Within optB88-vdW, In2SeS [R3m] (remark: doubtful: the gap is so narrow that the bands may be inverted) is found to have an electron effective mass of 0.08 electron masses.
the tantalum tungsten molybdenum phosphide TaWMoP₃ [R3, rhombohedral] was studied in GGA-PBEsol, where its density of states within about 0.2 eV of the Fermi level equals 0.482 states/eV per atom, its Drude plasma energy (mean over directions) equals 4.958 eV, its Drude plasma energy (in the basal plane) equals 4.335 eV, its Drude plasma energy (along c) equals 6.013 eV, its resistivity times mean free path, ρλ (mean over directions) equals 10.98 10⁻¹⁶ Ω m² and its resistivity times mean free path, ρλ (in the basal plane) equals 13.10 10⁻¹⁶ Ω m².
α-BeSO₄ (-3% uniaxial strain along [110]) was studied in GGA-PBEsol, where its lowest optical phonon at the zone centre (negative if imaginary) equals 174.0 cm⁻¹, its mean electronic relative permittivity equals 2.450 and its long-wavelength refractive index (mean over directions) equals 1.565.
Within SevenNet-l3i5 (machine-learned potential), the indium gallium aluminum oxide In₂GaAlO₆ [P6̄m2, hexagonal] (remark: without LO-TO splitting) is found to have a highest zone-center phonon of 678 cm⁻¹.
Within PBE+D3(BJ), In₂SbI [P6₃mc, hexagonal] (+2% biaxial strain in the (0001) plane) (remark: doubtful) is found to have a mean electronic relative permittivity of 12.01 and a long-wavelength refractive index (mean over directions) of 3.466.
InGaBi2 [P-4m2] was studied in DFT-LDA (remark: doubtful: it includes the strain energy of another functional's geometry), where its formation energy equals 0.04 eV per atom.
the magnesium niobium oxide MgNb₂O₆ [P4̄2₁m, tetragonal] was studied in GGA-PBEsol, where its computed smallest direct gap equals 2.550 eV. When MgNb2O6 (Pbcn) is measured, the optical gap is 4.2 eV (single crystal, 15 K, optical absorption edge).
the tungsten titanium telluride WTi₃Te₈ [P6̄m2, hexagonal] was studied in rVV10, where its bulk modulus equals 36 GPa.
Within GGA-PBE, Fe₄O₃F₅ [Amm2, orthorhombic] (-1.5% uniaxial strain along [010]) is found to have a magnetic moment of 0.04 μB per atom.
zinc-blende GeC was studied in HSE06 hybrid DFT, where its computed band gap equals 2.41 eV.
wurtzite MgO [P63mc] (+2% biaxial strain in the (10-10) plane, other dimensions held) was studied in GGA-PBE, where its static dielectric constant equals 6.4. Measurements on unstrained MgO (Fm-3m) find a static permittivity of 9.65 (298 K, dielectric measurement).
Within GGA-PBEsol, CaZn2NSb [Pmmm] is found to have a density of states within about 0.2 eV of the Fermi level of 0.281 states/eV per atom.